[DFT-PBEsol] ordered W0.875Mo0.125 (C2/m), +1.2% isotropic strain within the (001) plane: calculated E_gap = 0.00 eV
[HSE06@PBE] SrCaZr2O6 (I-42m): calculated E_gap = 5.73 eV
[RPBE] WTiV2Si4 (Pmm2): calculated E_gap = 0.00 eV
[PBE0@PBE] Cs3LuBr6 (Fm-3m), at a pressure of 1.5 GPa: calculated E_gap = 6.15 eV
[GW (G0W0 from LDA)] ordered HfS0.5Se1.5 (P3m1): calculated E_gap = 0.71 eV; vs experiment: HfS0.5Se1.5 (alloy, P-3m1): band gap = 1.35 eV (300 K, optical absorption edge)
[hybrid DFT (HSE06)] Zr3Si3N8 (P-6): calculated E_gap = 3.27 eV
[DFT-PBE] B3AlAs2Bi2 (Cm): calculated E_gap = 0.00 eV
[HSE06@PBE] β-tridymite SiO2 (P63/mmc): calculated E_gap = 7.21 eV; vs experiment: SiO2 (phase not stated): band gap = 9.0 eV (indirect)
[DFT-PBE] Hf4SSe6Te (P3m1), +3% uniaxial strain along [1-100]: calculated E_gap = 0.00 eV
[LAK] Co (Im-3m): calculated E_gap = 0.00 eV; vs experiment: Co (phase not stated): band gap = 0 eV (a metal, no gap)
[PBEsol+D3(BJ)] Sn2SbPCl2, free-standing 2D crystal: calculated E_gap = 0.78 eV
[HSE06@PBE] Pb2Si3C5 (C2): calculated E_gap = 2.47 eV
[DFT-PBEsol] Nb4MnC2S4 (P2/m), +3% uniaxial deformation along [100]: calculated E_gap = 0.00 eV
[PBE0] In2NP (P3m1): calculated E_gap = 0.55 eV
[HSE06@PBE] ordered CdS0.8Se0.2 (Cm): calculated E_gap = 1.80 eV
[rev-vdW-DF2] Si2CSn (R3m): calculated E_gap = 0.00 eV
[DFT-PBE] Sr3Hf2SnO9 (P4/mmm): calculated E_gap = 2.75 eV
[HSE06@PBE] molybdenum trioxide, free-standing 2D crystal, in-plane εxx = εyy = +1.2%: calculated E_gap = 3.45 eV
[HSE06@PBE] ordered Sn0.25Si0.75O2 (C2), -3.6% isotropic strain within the (001) plane: calculated E_gap = 5.35 eV
[DFT (r2SCAN)] ordered In0.75Ga0.25P (P-43m): calculated E_gap = 1.20 eV; vs experiment: In0.75Ga0.25P (P63mc): band gap = 1.6 eV (nanostructure, 10 K, photoluminescence assigned to band-to-band emission)
[LDA (VWN)] Ru3Ir (Pmm2), -0.75% biaxial strain in the (010) plane: calculated E_gap = 0.00 eV
[DFT-PBE] MgRh (Pm-3m), with the lattice vectors of MgAg: calculated E_gap = 0.00 eV
[DFT-PBEsol] Sr2HgB2O6 (R-3m), with the lattice vectors of Ba2HgB2O6: calculated E_gap = 1.20 eV
[DFT-PBEsol] Al2AsP (P-4m2), on the lattice of Ga2AsP: calculated E_gap = 1.12 eV
[GW (G0W0 from PBE)] rutile HfO2 (P42/mnm), +0.8% biaxial strain in the (001) plane: calculated E_gap = 5.70 eV; vs experiment: unstrained HfO2 (phase not stated): band gap = 5.6 eV
[DFT-PBEsol] Ge6S3Se2Te (P4/mmm): calculated E_gap = 0.00 eV
[hybrid DFT (HSE06)] Y3ScO6 (R3): calculated E_gap = 6.25 eV
[DFT-PBE] ordered In0.5Al0.5N (P3m1): calculated E_gap = 0.91 eV; vs experiment: In0.5Al0.5N (alloy, wurtzite, P63mc): optical gap = 2.56 eV (film, sputtered on sapphire, degenerate n-type 10^20-10^21 cm-3, Burstein-Moss shifted)
[DFT-PBEsol] Ga2NAs (P3m1), +1.2% isotropic strain within the (0001) plane: calculated E_gap = 0.00 eV
[DFT-PBEsol] BaSrHf2O6 (P4/mmm), +2% isotropic strain within the (100) plane: calculated E_gap = 3.43 eV
[hybrid DFT (HSE06)] GeSc2Se2Te2 (R3m): calculated E_gap = 0.00 eV
[DFT-PBEsol] zirconium silicate (P4/nbm), +4.5% [100]/[001] shear strain: calculated E_gap = 3.46 eV; vs experiment: unstrained ZrSiO4 (phase not stated): band gap = 6.5 eV